Calculated properties

compound; space group; case; expt.; theory; remark; result
Au4NF; P-43m; at 5 GPa; -; PET-MAD-S 1.6 (machine-learned potential); -; lowest zone-center optical phonon frequency (negative if imaginary) 15.88 cm-1
Ta3Ru3P2; Pm; -; -; PET-OMat-S (machine-learned potential); doubtful: it relaxed to a cell whose proportions differ from the given one's by over 8%; lowest zone-center optical phonon frequency (negative if imaginary) 92.28 cm-1
TiNbN2; P2/m; +1.6% equibiaxial strain in (001); -; PET-OMat-S (machine-learned potential); -; "strain energy E_s 5.929 meV per atom; average in-plane stress (tensile positive) 5.790 GPa"
Zr3Si5C8; P3m1; under uniaxial strain of +2% in the [0001] direction, other dimensions fixed; -; SevenNet-l3i5 (machine-learned potential); -; "strain energy E_s 4.071 meV per atom; axial stress under uniaxial loading (tensile positive) 5.027 GPa"
beta-InSe; P63/mmc; -1.5% biaxial strain in the (0001) plane; unstrained InSe (P63/mmc): band gap 1.28 eV; HSE06@PBE; -; calculated minimum direct band gap 1.268 eV
ReSeTe; -; nanosheet; -; GGA-PBEsol; without LO-TO splitting; ω_max(Γ) 253 cm-1
ordered WS0.5SeTe0.5; Cm; -; -; MACE-MPA-0+D3(BJ) (machine-learned potential); without LO-TO splitting; ω_max(Γ) 365 cm-1
Ga4Al2P3As3; P3m1; under uniaxial strain of +1% in the [11-20] direction, other dimensions fixed; -; r²SCAN; -; conduction-band effective mass 0.14 m₀
In2AlSb3; I-4m2; -; -; r²SCAN; -; volume per atom 33 Å3/atom
lithium bromide; P63/mmc; -; LiBr (NaCl structure, Fm-3m): band gap 7.95 eV; GW (G0W0@PBE); -; calculated VBM–CBM gap 7.0 eV
TaSi3C2Ge2; Pm; -; -; r²SCAN; -; DOS near E_F (about ±0.2 eV) 0.155 states/eV per atom
Cu2CdSnO4; P-3m1; +2.4% shear strain between [1-100] and [11-20]; -; MACE-MPA-0 (machine-learned potential); -; "strain energy E_s 0.964 meV per atom; shear stress 0.859 GPa"